DFT results

crystal	space group	system	functional	remark	result	experiment
tetragonal lithium perrhenate (LiReO4)	I41cd	-	r2SCAN	doubtful: two programs disagree under PBEsol	mean electron mass 5.37 m_e	-
Mn6Co7	R-3m	at 4 GPa	v2-sregTM	doubtful	calculated band gap 0.00 eV	-
α-carbon tetrafluoride	C2/c	under 4 GPa	rVV10	doubtful: two programs disagree under rVV10	volume 10.1 Å³/atom	CF4 (C2/c) at ambient pressure: volume = 13.28 Å³/atom (diffraction)
AuSnSb	F-43m	-	optB88-vdW	-	mean Fermi velocity 6.506 10⁵ m/s; shear modulus (Hill average) 7.84 GPa; Young's modulus (Hill average) 22.57 GPa; elastic constant C11 89.29 GPa; elastic constant C12 48.86 GPa; elastic constant C44 3.64 GPa	-
triclinic ordered LaFeSi0.5Ge1.5	P1	-	HSE06	-	density of states within about 0.4 eV of the Fermi level 0.361 states/eV per atom	-
rhombohedral IrNi2Si4	R-3m	-	PBEsol	-	lowest optical phonon at the zone centre (negative if imaginary) 94.41 cm⁻¹	-
rhombohedral Ag3AuS2	R32	-	PBEsol	without LO-TO splitting	top optical phonon 345 cm-1	-
orthorhombic FeRuZn4	Pmmm	-	SevenNet-0 (machine-learned potential)	-	lowest optical phonon at the zone centre (negative if imaginary) 27.04 cm⁻¹	-
tetragonal CoFe2Ni4Pd	P4/mmm	-	LDA	-	net moment 1.25 μB/atom	-
hexagonal lanthanum fluoride (LaF3)	P63/mmc	+1% axial strain in the [0001] direction	QSGW	-	calculated smallest direct gap 12.81 eV; median energy of the optical transitions 18.42 eV	unstrained LaF3 (P-3c1): band gap = 11.2 eV (at an unstated temperature)
orthorhombic AgCuHf2K2Se6	Amm2	-	SCAN	-	calculated smallest direct gap 0.697 eV	-
tetragonal In2O6Pb3	I4/mmm	-	HSE06	-	onset of strong absorption (10 per μm) 3.002 eV; reflectance at 589 nm 18.80 %; refractive index at 589 nm 2.531; extinction coefficient at 589 nm 0.000; refractive index at 193 nm 1.950; extinction coefficient at 193 nm 1.259	-
orthorhombic Co3Mo3Ru2	Pmm2	-	HSE06	doubtful	density of states within about 0.2 eV of the Fermi level 0.462 states/eV per atom	-
cubic GeTe	Fm-3m	at 4 GPa	PBEsol	-	volume 24.1 Å³/atom	GeTe (Fm-3m) at ambient pressure: volume = 27.27 Å³/atom (diffraction)
tetragonal CuNb2Sb3	P-4m2	-	r2SCAN	-	bulk modulus 128 GPa	-
tetragonal HgNa2Se4Sn	I-42m	-	r2SCAN	-	mean electron mass 0.22 m_e	-
tetragonal Cu2O2Sr	I41/amd	+0.75% axial strain in the [110] direction	PBEsol	-	hole mass (harmonic mean over directions) 0.690 m_e; energy relative to the unstrained cell 0.112 meV/atom; uniaxial stress, positive in tension 0.434 GPa	-
monoclinic C7H3F2N	P21/m	-	r²SCAN+D3(BJ)	-	bulk modulus 11 GPa	-
tetragonal Au2Bi3In	P4/mmm	-	r²SCAN+D4	-	volume 25.4 Å³/atom	-
hexagonal Ba2BiLi2Sb	P-6m2	[0001], [11-20] shear strain component = +3%	HSE06	-	calculated band gap 1.17 eV	-
tetragonal Co5Fe2Ni	I4/mmm	-3% axial strain in the [001] direction	PBEsol	-	volume 10.5 Å³/atom	-
tetragonal Al2FeNi	P4/mmm	-	GAM	-	calculated band gap 0.00 eV	-
tetragonal CdPb3Se4	I4/mmm	under 8 GPa	HSE06	-	volume 24.8 Å³/atom	-
tetragonal ScSiSm	I4/mmm	keeping the LuScSi lattice	PBEsol	-	net moment 2.02 μB/atom	-
tetragonal Co2HfSi2	I4/mmm	+3% axial strain in the [110] direction	vdW-DF	-	density of states within about 0.2 eV of the Fermi level 0.602 states/eV per atom	-
FePtNi14	Amm2	-2.25% biaxial strain in the (100) plane	PBEsol	-	volume 10.5 Å³/atom	-
tetragonal GaNa3	P4/mmm	-	PBEsol	-	volume 28.5 Å³/atom	-
tetragonal CoFePdPt	I-4m2	-	PBEsol	-	density of states within about 0.2 eV of the Fermi level 0.731 states/eV per atom; mean Fermi velocity 3.489 10⁵ m/s; spin polarisation near the Fermi level -51.27 %; largest spin moment on one atom 2.965 μB; orbital moment of the most magnetic element 0.074 μB	-
monoclinic LiMgNaSe4Zr	P2/m	-0.5% axial strain in the [100] direction	r2SCAN	-	calculated smallest direct gap 0.871 eV	-
hexagonal Bi2FeHf3Zr3	P-62m	-	HSE06	-	density of states within about 0.2 eV of the Fermi level 0.482 states/eV per atom	-
orthorhombic N2OTaY	Ima2	-	r2SCAN	-	mean electron mass 0.43 m_e	-
Hg2GeSiAs4	Fmm2	-	r2SCAN	-	density of states within about 0.2 eV of the Fermi level 0.165 states/eV per atom	-